Computed values

TiPtSi (space group F-43m), at 16 GPa; DFT (LDA); volume: 15 Å³/atom
MoTaS2Se2 (space group P-6m2, #187); PBE+D3(BJ); volume: 19 Å³/atom
Mo3WSe8 (space group Pmm2), -1.5% biaxial strain in the (010) plane; GFN1-xTB (tight binding); volume: 19 Å³/atom
ordered Hf0.5Ti0.5N (space group Pmmn, #59), at p = 4.5 GPa; PET-MAD-S 1.6 (machine-learned potential); volume: 10 Å³/atom
trigonal Mg3Sb2, (11-20)-plane biaxial strain: -0.5%; MS2; volume: 26 Å³/atom [experimental value: unstrained Mg3Sb2 (P-3m1): volume 26.18 Å³/atom (diffraction)]
Pt5Rh3 (space group I4/mmm), +1% biaxial strain in the (001) plane; DFT (LDA); volume: 14 Å³/atom
Zr2LaNaO6 (space group Pmm2, #25), at p = 3 GPa; SevenNet-0 (machine-learned potential); volume: 14 Å³/atom
ordered Si2.5Ge0.5N4 (space group Pm, #6), uniaxial [100] strain of -3%; GFN1-xTB (tight binding); volume: 11 Å³/atom
AlCuCo (space group P3m1, #156); MACE-MPA-0 (machine-learned potential); volume: 12 Å³/atom
CdSiSb2 (space group P4/mmm, #123); SevenNet-0 (machine-learned potential); volume: 24 Å³/atom
Au3Y3Sb4 (space group I-43d, #220), (001)-plane biaxial strain: -2.4%; PET-MAD-S 1.6 (machine-learned potential); volume: 24 Å³/atom [experimental value: unstrained Au3Y3Sb4 (I-43d): volume 23.66 Å³/atom (diffraction)]
Si2CN4 (space group Aea2, #41), (001)-plane biaxial strain: -2%; GFN1-xTB (tight binding); volume: 14 Å³/atom
CuGaHfTiO6 (space group R3); DFT-r2SCAN; volume: 11 Å³/atom
Na2H2OTe (space group Pm, #6); DFT-PBEsol; volume: 18 Å³/atom
InSb (space group Immm, #71); DFT-PBEsol; volume: 27 Å³/atom [experimental value: InSb (F-43m): volume 33.98 Å³/atom (diffraction)]
Bi8Se3P (space group P3m1, #156); PBE+D3(BJ); volume: 29 Å³/atom
Bi2O2Se (space group I4/mmm, #139), uniaxial [001] strain of -4.5%; PET-OMAD-S (machine-learned potential); volume: 18 Å³/atom [experimental value: unstrained Bi2O2Se (I4/mmm): volume 18.49 Å³/atom (diffraction)]
Mo6SbS8 (space group R-3), +3% biaxial strain in the (0001) plane; GFN1-xTB (tight binding); volume: 19 Å³/atom
orthorhombic BaH2; DFT-PBE; volume: 18 Å³/atom [experimental value: volume 18.54 Å³/atom (diffraction)]
AuLaCaSi3 (space group Amm2, #38); DFT-r2SCAN; volume: 22 Å³/atom
ZnPd3O4 (space group Pm-3n, #223); DFT-PBE; volume: 12 Å³/atom
L12 MnNi3 (space group Pm-3m, #221), (111)-plane biaxial strain: -1%; MEAM (force field); volume: 11 Å³/atom [experimental value: unstrained MnNi3 (Pm-3m): volume 11.60 Å³/atom (diffraction)]
α-SnO, (001)-plane biaxial strain: +3.6%; PBE+D3; volume: 19 Å³/atom [experimental value: unstrained SnO (P4/nmm): volume 17.48 Å³/atom (diffraction)]
ilmenite-type ZnSnO3 (space group R-3); DFT-PBEsol; volume: 11 Å³/atom
tetragonal BiOCl; r2SCAN+D3(BJ); volume: 18 Å³/atom [experimental value: volume 18.59 Å³/atom (diffraction)]
SrCaSn2O6 (space group P4/mmm); SevenNet-l3i5 (machine-learned potential); volume: 14 Å³/atom
ordered Ge0.9Si0.1 (space group R3m, #160); DFT (LDA); volume: 22 Å³/atom
TiSiC2 (space group P3m1, #156), (0001)-plane biaxial strain: -1%; DFT (LDA); volume: 11 Å³/atom
SnCoLu (space group Pnma, #62); DFT-PBE; volume: 19 Å³/atom
GaInPAs (space group Pmm2, #25), (001)-plane biaxial strain: -1.5%; MACE-MPA-0+D3(BJ) (machine-learned potential); volume: 24 Å³/atom
Ga2S2Se (space group P-3m1), at 1.5 GPa; rVV10; volume: 23 Å³/atom
CoPdHf2Si4 (space group Pm, #6), at p = 3 GPa; DFT-PBEsol; volume: 15 Å³/atom